hafnium zirconium oxide Hf3ZrO8 (space group Amm2), -0.75% biaxial strain parallel to (001)
functional: GGA-PBE
average volume per atom: 11.2 Å³/atom

HfZrW2Si2 (space group P-62m)
functional: GGA-PBE
remark: doubtful
electronic density of states near the Fermi level (within about 0.4 eV): 0.815 states/eV per atom

Mn3Fe3Ga2 (space group C2/m), +1.6% biaxial strain in the (010) plane
functional: PET-OMat-S (machine-learned potential)
strain energy per atom: 2.362 meV atom⁻¹
direction-averaged in-plane stress σ_ip (positive for tension): 1.841 GPa

magnesium zinc tin oxide MgZnSn2O6 (space group R3), same cell size and shape as MgZnGe2O6
functional: r²SCAN
calculated band gap: 3.55 eV

Hg4 S3 Se1 (space group C2/m)
functional: SevenNet-l3i5 (machine-learned potential)
average volume per atom: 22.5 Å³/atom

A-type gadolinium sesquioxide, ε_biax = +2% in the (0001) plane, all other strains zero
functional: r²SCAN
remark: doubtful
m_e*: 1.63 m₀

Nb3MoSi8 (space group P2/m)
functional: GGA-PBE
formation energy: -0.46 eV atom⁻¹

Fe1 O7 P2 Rb2 (space group P-42_1m)
functional: PBE+U
total magnetic moment per atom: 0.00 μ_B/atom

MoSeTe (space group P-3m1)
functional: rev-vdW-DF2
calculated band gap: 0.43 eV

InPbSe2 (space group P4/mmm)
functional: MACE-MPA-0 (machine-learned potential)
elastic stiffness coefficient c44: 12.02 GPa
Poisson's ratio (Hill): 0.327
longitudinal wave velocity of the polycrystalline aggregate: 3.160 km/s
aggregate shear-wave velocity V_S: 1.602 km/s
Debye temperature Θ_D from the average sound velocity: 175.7 K

Ge1 Ni1 Pt1 Si1 (space group Pmc2_1)
functional: GGA-PBEsol
calculated band gap: 0.00 eV

Sc2 Se1 Te2, two-dimensional (2D) nanosheet
functional: BLYP
E_vac − E_VBM: 4.87 eV

sodium cobalt molybdenum oxide Na2CoMo2O8 (space group P-1)
functional: PBE+U
average volume per atom: 12.4 Å³/atom

CsBr (space group Pm-3m), on the lattice of CsCl
functional: SevenNet-0 (machine-learned potential)
Voigt–Reuss–Hill shear modulus: 10.14 GPa
E_Hill: 26.62 GPa
elastic stiffness coefficient c11: 36.81 GPa
elastic stiffness coefficient c12: 17.25 GPa
elastic stiffness coefficient c44: 10.38 GPa
Poisson's ratio (Hill): 0.313
expt.: unstrained CsBr (CsCl structure, Pm-3m): C11 = 31 GPa (single crystal, 298 K, adiabatic, ultrasonic); unstrained CsBr (CsCl type, Pm-3m): C12 = 8.4 GPa (single crystal, 298 K), C44 = 7.6 GPa (single crystal, 286 K); unstrained CsBr (Pm-3m): Young's modulus = 22 GPa, Poisson's ratio = 0.262 (polycrystal, 260 K, Hill average computed from single-crystal elastic constants); unstrained CsBr (cubic, Pm-3m): shear modulus = 8.8 GPa (polycrystal, 293 K)

CoNi3 (space group I4/mmm), +2% uniaxial strain along [001]
functional: DFT-LDA
electronic density of states near the Fermi level (within about 0.2 eV): 1.291 states/eV per atom
Fermi-surface average of v_F: 2.552 10⁵ m/s
spin polarisation in the vicinity of the Fermi level: -72.60 %
maximum site-projected spin moment: 1.634 μ_B
expt.: unstrained CoNi3 (alloy, Fm-3m): ordered moment = 1.9 μB (for Co, neutron diffuse scattering)

HfGeO4 (space group P4/nbm)
functional: SevenNet-0 (machine-learned potential)
B_0: 237 GPa
expt.: HfGeO4 (I41/a): bulk modulus = 242 GPa (high-pressure angle-dispersive powder X-ray diffraction)